First-principles data

compound & space group & system & functional & remark & maximum zone-center phonon frequency (no LO-TO splitting) [cm-1] & experiment \\
\hline
HfSn$_{3}$S$_{6}$Te$_{2}$ & P3m1, #156 & - & r2SCAN+D3(BJ) & without LO-TO splitting & 342 & - \\
Mg$_{3}$Sc$_{4}$Cu & P4/mmm, #123 & - & SevenNet-0 (machine-learned potential) & doubtful: it relaxed to a cell whose proportions differ from the given one's by over 8%; without LO-TO splitting & 189 & - \\
CdO & I4/m, #87 & uniaxial ε_[100] = +3.6%, ε$_{⊥}$ = 0 & PET-OMAD-S (machine-learned potential) & without LO-TO splitting & 494 & unstrained CdO (rocksalt, Fm-3m): highest zone-centre phonon 262 cm⁻¹ (infrared measurements) \\
Sr$_{3}$BaS$_{4}$ & P4/mmm, #123 & - & GGA-PBEsol & without LO-TO splitting & 253 & - \\